## SrPb4Be16Ti4O29 in Cm
r²SCAN results
ΔH<sub>f</sub>: -2.8 eV per atom

## LiLa<sub>2</sub>SbO<sub>6</sub> in #12
r²SCAN results
ΔH<sub>f</sub>: -2.9 eV per atom

## Zr<sub>2</sub>MoRu in #225
PBE results
cell volume per atom: 18 Å3/atom

## PtSbP in #198
HSE06+D3 results
ΔH<sub>f</sub>: -0.7 eV per atom

## cubic Laves phase ScFe<sub>2</sub>
r²SCAN results
cell volume per atom: 15 Å3/atom
lab value: volume 14.53 Å³/atom (diffraction)

## zirconium dibromide in #194
rev-vdW-DF2 results
ΔH<sub>f</sub>: -1.4 eV per atom
lab value: ZrBr2 (phase not stated): formation enthalpy -96.7 kcal/mol (298 K)

## ScB3O6 in Ibam
r²SCAN+rVV10 results
frequency of the lowest-lying optical mode: 116 cm^-1
top of the phonon spectrum at Γ with the LO–TO correction applied: 1565 cm^-1
combined spectral width of the hyperbolic regions: 825 cm^-1
lowest polar phonon frequency: 193 cm^-1

## AlB2-type ScZn<sub>2</sub>
r²SCAN+rVV10 results
signed spin polarisation of the current (majority +, minority −): 0.0 %
rms group velocity of electrons at the Fermi energy: 6.27 10⁵ m/s
lowest intraband plasma frequency over all polarization directions: 4.98 eV
resistivity–mean free path product: 9.9 10⁻¹⁶ Ω m²
ρλ figure of merit along the optimum axis: 6.9 10⁻¹⁶ Ω m²
ρλ along the worst axis: 12.8 10⁻¹⁶ Ω m²

## beryllium fluoride in #217
r²SCAN+rVV10 results
ε<sub>s</sub>: 2

## D022 VNi<sub>3</sub>
PBEsol results
square-wire resistivity ρ (w = 8 nm, T = 300 K): 26.6 μΩ-cm

## CsBaI<sub>3</sub> in #62
r²SCAN+rVV10 results
ΔH<sub>f</sub>: -2.0 eV per atom

## Mn2GaAl in I4/mmm
r²SCAN results
ΔH<sub>f</sub>: -0.3 eV per atom

## Hg<sub>3</sub>Ta<sub>2</sub>Se<sub>4</sub> in #166
r²SCAN+D4 results
calculated E<sub>gap</sub>: 0.1 eV

## layered LiFeO2 in R-3m
r²SCAN results
density: 4.35 g cm⁻³
cohesive energy per atom: 4.85 eV per atom
lab value: LiFeO2 (cubic, Fm-3m): density 4.368 g/cm³ (single crystal)

## AgNbMoO<sub>6</sub> in #4, gap: G0W0, wavelength: 589, thickness: 500
r²SCAN with independent particles and G0W0's gap, where absorption reaches 1 per μm results
remark: by direct transitions alone, 0.11 eV above the indirect gap
E(α = 1 μm⁻¹): 3.67 eV

## chalcopyrite silver aluminium telluride
PBE0 results
net spin moment: 0.0 μ_B/atom

## LaAu<sub>3</sub>In<sub>3</sub>Sn in #25
r²SCAN results
energy above the lowest-energy combination of other phases: 36 meV atom⁻¹
total DOS at the Fermi energy: 0.38 per eV per atom

## Tl<sub>2</sub>Sr<sub>2</sub>O<sub>3</sub> in #199
a learned potential, Reuss's bound at 300 K, on a structure that the potential relaxed and DFT didn't results
Reuss-averaged bulk modulus B<sub>R</sub> at room temperature (ML potential): 58.8 GPa

## ErGeNbO<sub>6</sub> in #149
r²SCAN results
cell volume per atom: 12 Å3/atom

## cadmium thiogallate (CdGa<sub>2</sub>S<sub>4</sub>)
r²SCAN+rVV10 results
conduction-band density of states effective mass: 0.24 m_e
lightest principal electron mass: 0.23 m_e
electron effective mass in the heaviest direction: 0.29 m_e
splitting between the lowest and next conduction bands at the conduction band minimum: 1.10 eV
hole density-of-states effective mass: 5.22 m_e
hole effective mass in the lightest direction: 1.14 m_e
lab value: electron mass 0.19 m_e (single crystal, in the basal plane, 10 K, analysis of measured exciton spectra), hole mass 0.59 m_e (single crystal, 10 K, analysis of measured exciton spectra)

## rubidium hexafluoronickelate(IV) in #225
r²SCAN+rVV10 with independent particles and r²SCAN+rVV10's gap, where absorption reaches 1 per μm results
E(α = 1 μm⁻¹): 2.80 eV

## CaBe<sub>2</sub>P<sub>2</sub> in #164
r²SCAN results
density: 2.49 g cm⁻³
energy above the lowest-energy combination of other phases: -121 meV atom⁻¹
cohesive energy per atom: 4.16 eV per atom

## CaN2 in I4/mmm
PBEsol results
square-wire resistivity ρ (w = 8 nm, T = 300 K): 14.2 μΩ-cm

## NbOBr2 in C2/m, gap: HSE06, wavelength: 589, thickness: 500
r²SCAN with independent particles and HSE06's gap, at long wavelengths results
index of refraction n(λ → ∞) at the independent-particle level: 2.39
long-wavelength birefringence in the independent-particle approximation: 0.402